| Compound | Space group | Case | Theory | Remark | Result | experimental value |
|---|---|---|---|---|---|---|
| AlAgRu3Mo3 | Pmm2, no. 25 | - | DFT-HSE06 | - | E_form 0.19 eV/atom | - |
| Te7O6F30 | R-3, no. 148 | - | r²SCAN+rVV10 | - | cell volume per atom 13.2 Å³ per atom | - |
| C4H4Cl2 | P-1 | - | sX-LDA | - | theoretical bandgap energy 3.24 eV | - |
| B20 nickel monosilicide | - | shear strain of +4.5% between the [001] and [110] directions | rSCAN | - | electronic DOS in a window of about ±0.2 eV centered on the Fermi energy 0.310 states/eV per atom | - |
| GdSbSO2 | Cm, no. 8 | - | DFT-HSE06 | - | largest local spin magnetic moment μ_spin 6.849 μB | - |
| Ta3W2Nb4 | P-3m1, no. 164 | - | vdW-DF-C09 | doubtful | electronic DOS in a window of about ±0.2 eV centered on the Fermi energy 1.011 states/eV per atom | - |
| Sr2AlNbO6 | P4/mmm | - | mBJ | - | directionally averaged hole effective mass (harmonic mean) 1.473 m₀ | - |
| C10O10Mn2 | C2/c, no. 15 | - | TASK | - | theoretical smallest direct gap 3.319 eV | - |
| InZnTi | P63/mmc, no. 194 | - | HSE12s | - | electronic DOS in a window of about ±0.2 eV centered on the Fermi energy 0.301 states/eV per atom; Voigt–Reuss–Hill shear modulus 58.88 GPa; E_VRH 148.6 GPa; C11 183.3 GPa; C12 91.39 GPa; C13 45.89 GPa | - |
| Fe6Co2MnNi | P4mm | - | MACE-MPA-0 (machine-learned potential) | - | cell volume per atom 11.6 Å³ per atom | - |
| La8AsP3Sb4 | I4/mmm, no. 139 | with the lattice vectors of Y8AsP3Sb4 | SCAN+rVV10 | - | electronic DOS in a window of about ±0.4 eV centered on the Fermi energy 0.154 states/eV per atom | - |
| GeC (germanium carbide) | P63/mmc, no. 194 | - | GFN1-xTB (tight binding) | doubtful: it relaxed to a cell whose proportions differ from the given one's by over 8% | cell volume per atom 19.2 Å³ per atom | - |
| CuGdSi | P63/mmc, no. 194 | -3% (10-10) biaxial strain | DFT-PBEsol | - | cell volume per atom 17.7 Å³ per atom | - |
| K2CrCl2Br2 | I4/mmm | - | TASK | - | net spin moment 0.57 μB/atom | - |
| C2HCl5 | Pnma | +2.4% uniaxial strain along [001], other dimensions held | r²SCAN+D3(BJ) | - | CBM effective mass 1.74 m₀ | - |
| RhRuTi6 | I4/mmm, no. 139 | - | DFT-r2SCAN | - | ρ 6.472 g/cm^3; mean nearest-neighbour (NN) spacing 2.697 Å; lattice constant a 4.324 Å; c-axis lattice parameter 13.48 Å; mean distance between the Ti site and its first-shell neighbors 2.904 Å | - |
| Cu3NiPt4 | P4/mmm, no. 123 | - | rVV10 | - | cell volume per atom 14.1 Å³ per atom | - |
| NiMo7 | Im-3m, no. 229 | with the lattice vectors of Ta7Ni | DFT (LDA) | - | net spin moment 0.00 μB/atom | - |
| SiGeS4 | I-4 | -3% biaxial strain in the (100) plane, other dimensions held | DFT-r2SCAN | - | CBM effective mass 0.77 m₀ | - |
| PX-phase lead titanium oxide | - | - | DFT-r2SCAN | - | CBM effective mass 1.10 m₀ | - |
| C13P2 | R-3m, no. 166 | - | DFT-r2SCAN | - | E_form 0.76 eV/atom | - |
| Pd8Hf | I4/mmm, no. 139 | - | GFN1-xTB (tight binding) | - | bulk modulus B_0 130 GPa | - |
| Gd2Sn2O7 (gadolinium stannate) | C2/m, no. 12 | - | DFT-r2SCAN | - | largest local spin magnetic moment μ_spin 6.752 μB | Gd2Sn2O7 (pyrochlore, Fd-3m): ordered moment = 6 μB (for Gd, 0.1 K, powder neutron diffraction) |
| MnCuSrGe2 | F222, no. 22 | ordered, space group F222 | PET-OMat-S (machine-learned potential) | not the ground state | bulk modulus B_0 59 GPa | - |